Computed values

With DFT (LDA), we obtain for Ni2CuIn (I-4m2) a volume of 12 Å³/atom.

Experiment gives TiS2 (C2/m) a volume of 39.12 Å³/atom (diffraction). With SCAN+rVV10, we obtain for TiS2 (titanium disulfide) (P42/mnm, #136) a volume of 19 Å³/atom.

With LAK, we obtain for Ni2CuAl (Pmmm) a density of states within about 0.2 eV of the Fermi level of 0.347 states/eV per atom and a mean Fermi velocity of 5.394 10⁵ m/s.

Calculations on NiTa (P4/nmm, #129) with DFT (LDA) yield a formation energy of -0.3 eV/atom.

Calculations on Hg3Mg3S4Se2 (P4mm, #99) with optB88-vdW yield a density of states within about 0.4 eV of the Fermi level of 0.246 states/eV per atom.

Calculations on Ru2SiZr (Fm-3m, #225) (ε_[001] = -1%, uniaxial) with evGW0@r2SCAN yield a computed smallest direct gap of 0.935 eV.

With hybrid DFT (HSE06), we obtain for YScCS (P63mc) (remark: doubtful) a computed band gap of 0.6 eV.

With DFT (PBEsol), we obtain for C2NbSi (R3m, #160) (remark: without LO-TO splitting) a highest zone-center phonon of 699 cm-1.

With DFT (PBEsol), we obtain for CdCs2HgSb2 (P-6m2, #187) (remark: without LO-TO splitting) a highest zone-center phonon of 158 cm-1.

With DFT (r2SCAN), we obtain for InLa2OSc (P4/mmm, #123) a lowest optical phonon at the zone centre (negative if imaginary) of 52.31 cm⁻¹.

Calculations on CaCo2BP (I4mm) with PET-OMat-S (machine-learned potential) yield a shear modulus (Hill average) of 66.54 GPa, a Young's modulus (Hill average) of 161.3 GPa, an elastic constant C11 of 234.1 GPa, an elastic constant C12 of 74.62 GPa, an elastic constant C13 of 52.61 GPa and an elastic constant C33 of 97.84 GPa.

With DFT (PBEsol), we obtain for CuAlTe2 (copper aluminum ditelluride) (I-42d, #122) ((001)-plane biaxial strain: -1.6%) a volume of 26 Å³/atom.

Calculations on As2GaIn5Sb4 (C2, #5) (biaxially strained by +4.5% in the (001) plane, cell otherwise fixed) with HISS yield a computed band gap of 0.0 eV.

Calculations on BaBrSe (Immm, #71) (ε_[010] = -1.5%, uniaxial) with DFT (r2SCAN) yield a computed band gap of 1.9 eV.

Calculations on Pb2SeTe2Zn (I-4m2, #119) with DFT (LDA) (remark: doubtful: the gap is so narrow that the bands may be inverted) yield a hole mass (harmonic mean over directions) of 0.433 m_e.

Calculations on ZrSn2S5Se (P3m1) (-0.8% biaxial strain in the (0001) plane) with HSE06+D3(BJ) yield a volume of 22 Å³/atom.

With hybrid DFT (HSE06), we obtain for TaTiW6 (P4/mmm, #123) a computed band gap of 0.0 eV.

With DFT (PBEsol), we obtain for Al3AsPSb (Cm, #8) (under 1 GPa pressure) (remark: without LO-TO splitting) a highest zone-center phonon of 421 cm-1.

With SOGGA, we obtain for LiBa2TiO6 (Fm-3m) (remark: doubtful) a longitudinal speed of sound in a polycrystal of 4.894 km/s, a transverse speed of sound in a polycrystal of 2.349 km/s and an elastic Debye temperature of 336.0 K.

Calculations on CN3NbZr3 (Pmm2, #25) with DFT (PBEsol) (remark: doubtful: the k-mesh, or the interpolation on it, may be too coarse) yield a density of states within about 0.2 eV of the Fermi level of 0.330 states/eV per atom.

In the lab, unstrained NbSe2 (P63/mmc) shows a volume of 21.44 Å³/atom (diffraction). With GFN1-xTB (tight binding), we obtain for 2H-niobium diselenide ((0001)-plane biaxial strain: +1.5%) a volume of 18 Å³/atom.

With vdW-DF-C09, we obtain for BaGa4Si3 (P4/mmm, #123) a density of states within about 0.2 eV of the Fermi level of 0.312 states/eV per atom.

With DFT (PBEsol), we obtain for RuCo2Ni2 (R-3m) (+1.6% biaxial strain in the (0001) plane) (remark: without LO-TO splitting) a highest zone-center phonon of 293 cm-1.

With MACE-MPA-0 (machine-learned potential), we obtain for HfOTi2 (Cmmm, #65) a shear modulus (Hill average) of 82.57 GPa, a Young's modulus (Hill average) of 214.0 GPa, a Poisson's ratio (Hill average) of 0.296, a longitudinal speed of sound in a polycrystal of 5.879 km/s, a transverse speed of sound in a polycrystal of 3.167 km/s and an elastic Debye temperature of 430.3 K.

Calculations on Ag2NiSi (I4/mmm, #139) with DFT (PBEsol) yield a density of states within about 0.2 eV of the Fermi level of 0.429 states/eV per atom and a mean Fermi velocity of 6.532 10⁵ m/s.

Calculations on CSi4 (Imma) with GFN1-xTB (tight binding) yield a volume of 18 Å³/atom.

Calculations on ordered Rb2Te0.5Se0.5 (P4/mmm, #123) with DFT (PBEsol) yield a shear modulus (Hill average) of 6.29 GPa, a Young's modulus (Hill average) of 16.39 GPa, an elastic constant C11 of 21.92 GPa, an elastic constant C12 of 10.43 GPa and an elastic constant C13 of 9.12 GPa.

Calculations on InBiTa2O8 (P-1) (+1.6% biaxial strain in the (001) plane) with DFT (PBEsol) (remark: without LO-TO splitting) yield a highest zone-center phonon of 860 cm-1.

Calculations on Pb4ZnS3Se2 (R3m) with DFT (PBEsol) yield a lowest optical phonon at the zone centre (negative if imaginary) of 14.67 cm⁻¹.

Calculations on periclase (magnesium oxide) ((110)-plane biaxial strain: +2.4%) with rigid-ion Morse (force field) yield an energy relative to the unstrained cell of 11.13 meV/atom and a mean in-plane stress, positive in tension of 7.556 GPa.

Calculations on Cu5PdSn2 (I4/mmm, #139) with mBEEF yield a density of states within about 0.4 eV of the Fermi level of 0.308 states/eV per atom.

Calculations on PbSe2Sr (R-3m, #166) with DFT (LDA) yield a hole mass (harmonic mean over directions) of 0.338 m_e.